MgAuZn2 (P4/mmm) by HISS => V/N 16 Å^3/atom
CsKTe (No. 216) by LDA => V/N 48 Å^3/atom
As3CaPPd2 (No. 44) by HSE06 => V/N 22 Å^3/atom
CMgSc2Sn (No. 123) by r²SCAN => V/N 18 Å^3/atom
perovskite KO3Ta, -1.5% biaxial strain in the (110) plane by PET-MAD-S 1.6 (machine-learned potential) => V/N 12 Å^3/atom [observed: unstrained KO3Ta (Pm-3m): volume = 12.69 Å³/atom (298 K, diffraction)]
A15 W3Si (Pm-3n) by r²SCAN => V/N 15 Å^3/atom
Cd2CuO4Zn (No. 111) by LDA+U => V/N 12 Å^3/atom
HgPb3S2Se2 (No. 25) by HSE06 => V/N 27 Å^3/atom
RbSTeY (No. 160) by r²SCAN => V/N 32 Å^3/atom
AuMgSi2Sr (No. 119) by r²SCAN+D3(BJ)-ATM => V/N 20 Å^3/atom
HgLaSiZn2 (No. 42) by SevenNet-0 (machine-learned potential) (remark: doubtful: it relaxed to a cell whose proportions differ from the given one's by over 8%) => V/N 21 Å^3/atom
BaBiMg2Sb (No. 156) by PET-OMAD-S (machine-learned potential) => V/N 32 Å^3/atom
C2Ge2Sn (No. 44) by PBEsol => V/N 16 Å^3/atom
Cs2LiBiBr6 (Fm-3m) by SCAN => V/N 35 Å^3/atom
Al2PdZr2 (No. 127) by PET-OMat-S (machine-learned potential) => V/N 19 Å^3/atom
As2GaIn2N (No. 44) by PET-OMAD-S (machine-learned potential) => V/N 21 Å^3/atom
MgS4Se2Zn5 (No. 156), +1% biaxial strain in the (0001) plane by MACE-MPA-0 (machine-learned potential) => V/N 22 Å^3/atom
TiSi3C4 (P3m1) by GFN1-xTB (tight binding) => V/N 11 Å^3/atom
ordered Hg0.25Mg0.75Se (No. 215) by LAK => V/N 28 Å^3/atom
IrPtCu2Al4 (P3m1) by r²SCAN+SOC => V/N 15 Å^3/atom
GeSiO4 (P2221) by MS1 => V/N 16 Å^3/atom
La3S3Se2TeTl3 (No. 8) by PBEsol => V/N 30 Å^3/atom
HfK2O6Ta (No. 225) by MS2 => V/N 13 Å^3/atom
ordered Cs0.5K0.5HS (No. 6) by r²SCAN => V/N 28 Å^3/atom
PdY3Zn2 (No. 164) by OFR2 => V/N 22 Å^3/atom
Nb8TeSe3 (I4mm) by r²SCAN+D3(BJ) => V/N 20 Å^3/atom
CdHg4La (No. 123) by r²SCAN (remark: doubtful) => V/N 25 Å^3/atom
LaPd4Zn (No. 216) by N12 => V/N 18 Å^3/atom
LuSi (No. 63) by HSE12s+SOC => V/N 20 Å^3/atom
wurtzite MgTe, +0.75% biaxial strain in the (0001) plane by WC => V/N 34 Å^3/atom [observed: unstrained MgTe (P63mc): volume = 32.42 Å³/atom (diffraction)]
Ag2AuMnS4 (No. 121) by MACE-MPA-0 (machine-learned potential) (remark: doubtful: it relaxed to a cell whose proportions differ from the given one's by over 8%) => V/N 22 Å^3/atom
Sb3Sc4Se (No. 65) by rev-vdW-DF2 => V/N 24 Å^3/atom